Simulation summary

Crystal  Space group  Case  Theory  Remark  Result  measured
MnCoAl2  P4/mmm  -  PBE  -  net magnetic moment μ 0.38 μ_B/atom  -
rutile F₂Fe  P4₂/mnm  -1% biaxial strain in the (001) plane  PBEsol  -  net magnetic moment μ 0.00 μ_B/atom  F2Fe (amorphous): saturation moment per atom = 1.3 μB (film, approximate; saturated at high field, below 21 K, magnetization)
GeSi2O6  C222  -1.6% uniaxial strain along [100]  rigid-ion Morse (force field)  -  mean atomic volume 14.8 A^3/atom  -
body-centered cubic Li  -  started as bcc  PET-MAD-S 1.6 (machine-learned potential)  -  energy relative to fcc 10.49 meV/atom  -
tetragonal PbTiO3  P4mm  -3.6% biaxial strain in the (001) plane, other dimensions held  PBEsol  -  calculated smallest valence-to-conduction band gap at the same k-point 2.293 eV  -
gallium aluminum nitride GaAl₂N₃  P3m1  +0.75% biaxial strain in the (10-10) plane  PBEsol  -  energy relative to the unstrained structure 1.458 meV/atom; avg. in-plane stress (+ = tension) 2.989 GPa  -
AlB₂Mn₂ MAB phase  Cmmm  -  MACE-MPA-0 (machine-learned potential)  -  mean atomic volume 9.0 A^3/atom  volume = 9.35 Å³/atom (diffraction)
AsGa₂In₂N₃  P3m1  at 4 GPa  LDA  doubtful: the k-mesh, or the interpolation on it, may be too coarse  mean density of states in a window of roughly ±0.2 eV centred on E_F 0.211 states/eV per atom  -